Calculated properties

Task: estimate the SevenNet-0 (machine-learned potential) result for monoclinic LaTeO4F (#12).
Answer: formation energy -2.18 eV per atom

Q: What does HSE06 hybrid DFT give for the (100) orthorhombic Ag3PTe4 surface (#31) (13.0 Å film)?
A: The calculated minimum direct band gap is 1.393 eV.

Task: estimate the HSE12 result for the (110) surface of Ti3Ru2 (P4/mmm) (4.3 Å film).
Answer: electronic DOS in a window of about ±0.2 eV centered on the Fermi energy 0.469 states/eV per atom

Q: What does HSE06 hybrid DFT give for a slab model of the (001) surface of CdHfF6 (about 8 Å thick, with Br for the outermost F)?
A: The ionisation energy is 8.59 eV.

Q: What does optPBE-vdW give for the (010) orthorhombic GeSi3C3Sn surface (#38) (10.3 Å film) (remark: doubtful)?
A: The electronic DOS in a window of about ±0.2 eV centered on the Fermi energy is 0.271 states/eV per atom.

Q: What does HSE06 hybrid DFT give for an aluminum substitutional on silicon (Al_Si) (site 12 of 14) in rhombohedral ordered Ge0.125Si0.875 (#160) (1 in 42) (remark: doubtful)?
A: The substitution energy is 1.01 eV.

Task: estimate the r2SCAN meta-GGA result for tetragonal La3Cu (#123).
Answer: unit-cell edge length a 3.690 Å, lattice parameter c 8.975 Å, ρ 6.527 g cm⁻³, avg. NN distance r_NN 3.278 Å and shortest nearest-neighbor distance 3.140 Å

Task: estimate the DFT (PBEsol) result for orthorhombic BiInSe3 (#62).
Answer: lowest optical-branch frequency at the BZ center (negative for an imaginary mode) 14.52 cm^-1

Task: estimate the DFT (PBEsol) result for P substituting for O (site 2 of 3) in Al4CO4 (Cmc21) (1 in 16) (remark: doubtful).
Answer: net spin magnetisation per cell 0.500 μB and maximum local spin moment 0.171 μB

Task: estimate the r2SCAN meta-GGA result for tetragonal CdSn8 (#139).
Answer: calculated band gap 0.00 eV

Q: What does r2SCAN+SOC give for a neutral silver-on-yttrium antisite defect (Ag_Y) (site 2 of 2) in tetragonal Y3AgGa12 (#123) (32-atom cell, from the pure elements) (remark: doubtful: it includes the strain energy of another functional's geometry)?
A: The defect formation energy is 3.17 eV.

Task: estimate the HSE06 hybrid DFT result for a cesium substitutional on barium (Cs_Ba) in monoclinic Ba2BiTaO6 (#12) (1 in 6).
Answer: calculated largest spacing between adjacent energy levels near the Fermi level 3.781 eV and calculated HOMO-LUMO gap 0.000 eV
As measured, Ba2BiTaO6 (R-3) has a band gap of 3.2 eV (film, 40 nm, optical absorption).

Task: estimate the DFT (PBEsol) result for a slab model of the (100) surface of Zr2PdH2 (about 8 Å thick, with F for the outermost H).
Answer: electronic DOS in a window of about ±0.2 eV centered on the Fermi energy 0.724 states/eV per atom

Q: What does rSCAN give for the (010) surface of BeZnTe2 (Pna21) (8.2 Å film) (remark: doubtful: it includes the strain energy of another functional's geometry)?
A: The γ_surf is 0.32 J/m².

Q: What does r2SCAN meta-GGA give for the (11-20) rhombohedral MgS2 surface (#166) (3.9 Å film)?
A: The γ_surf is 0.53 J/m².

Task: estimate the HSE06 hybrid DFT result for Pb4S2SeTe (Pm).
Answer: calculated largest spacing between adjacent energy levels near the Fermi level 0.682 eV and calculated HOMO-LUMO gap 0.682 eV

Task: estimate the HSE06 hybrid DFT result for BaPbCr2O8 (I-4).
Answer: formation energy -1.82 eV per atom

Task: estimate the SevenNet-0 (machine-learned potential) result for a zinc substitutional on palladium (Zn_Pd) (11-fold site) in tetragonal Pd5AuAs (#123) (1 in 20).
Answer: substitution energy -0.45 eV

Q: What does r2SCAN meta-GGA give for a neutral phosphorus-on-iron antisite defect (P_Fe) in Fe2P-type MnFeP (27-atom cell)?
A: The average nearest-neighbor outward relaxation at the defect site is 0.191 Å and the greatest distance moved by any host atom is 0.247 Å.

Task: estimate the HSE06 hybrid DFT result for the (100) tetragonal SrZn2Ge2 surface (#129) (6.5 Å film).
Answer: E_vac − E_F 4.06 eV

Task: estimate the r2SCAN meta-GGA result for a chromium substitutional on germanium (Cr_Ge) in spinel Ni2GeO4 (1 in 4).
Answer: unit-cell edge length a 8.224 Å, average distance from the dopant site to its 4 nearest neighbors 1.807 Å and change in average atomic volume 0.058 %

Q: What does DFT (PBEsol) give for BaHfAs2 (P63/mmc)?
A: The electronic DOS in a window of about ±0.4 eV centered on the Fermi energy is 0.200 states/eV per atom.

Task: estimate the DFT (PBEsol) result for the (100) orthorhombic Y3GeTe2 surface (#71) (4.2 Å film).
Answer: E_vac − E_F 3.36 eV

Task: estimate the HSE12 result for Hg3Zn2Te5 (Imm2).
Answer: calculated band gap 0.93 eV